| crystal | symmetry | case | method | remark | result | experiment |
|---|---|---|---|---|---|---|
| trirutile MgTa<sub>2</sub>O<sub>6</sub> | - | uniaxial strain ε = +1.6% along [001] | PW91 | - | calculated smallest direct gap 3.043 eV | MgTa2O6 (P42/mnm): optical gap 4.28 eV (at an unstated temperature, from the absorption edge in transmission, on a single crystal) |
| Cd<sub>2</sub>HgSe<sub>3</sub> | No. 156 | - | GGA-PBEsol | - | calculated band gap 0.00 eV | - |
| HfZr<sub>2</sub>N<sub>3</sub> | No. 139 | - | optB86b-vdW | - | volume 11.8 Å³/atom | - |
| InAlO<sub>3</sub> | No. 155 | - | MACE-MPA-0 (machine-learned potential) | - | volume 10.8 Å³/atom | - |
| CaCO<sub>3</sub> | No. 62 | biaxially strained by +1% in the (010) plane | r²SCAN | - | calculated band gap 5.33 eV | - |
| SnZr<sub>5</sub>N<sub>8</sub> | No. 216 | - | PET-OMat-S (machine-learned potential) | - | bulk modulus 186 GPa | - |
| FeCoSi<sub>4</sub> | No. 166 | uniaxial strain ε = +2.4% along [1-100] | GGA-PBEsol | - | density of states within about 0.2 eV of the Fermi level 0.594 states/eV per atom; energy relative to the unstrained cell 2.817 meV/atom; uniaxial stress, positive in tension 3.349 GPa | - |
| GeYSbSe<sub>4</sub> | No. 119 | - | DFT-LDA | - | density 5.655 g/cm³; mean distance to the nearest neighbour 2.796 Å; lattice constant a 5.619 Å; lattice constant c 11.15 Å; mean distance from the Y site to its 6 nearest neighbours 2.803 Å | - |
| MnS | R-3m | -2.4% biaxial strain in the (0001) plane | GGA-PBEsol | - | lattice constant a 3.493 Å; lattice constant c 8.851 Å; density 4.633 g/cm³; mean distance to the nearest neighbour 2.499 Å; shortest distance from Mn to its first shell of neighbours 2.499 Å; longest distance from Mn to its first shell of neighbours 2.499 Å | unstrained MnS (Fm-3m): density 4 g/cm³ |
| Pb<sub>2</sub>ZrSnO<sub>6</sub> | No. 99 | - | GGA-PBEsol | doubtful: it includes the strain energy of another functional's geometry | energy relative to the P4/mmm structure -30.59 meV/atom | - |
| Sn5Si3 | P3m1 | +0.75% biaxial strain in the (0001) plane | GGA-PBEsol | - | strain normal to the (0001) plane -0.421 % | - |
| Ru<sub>2</sub>Pd<sub>3</sub>Si<sub>10</sub> | No. 139 | - | DFT-LDA | - | formation energy -0.33 eV/atom | - |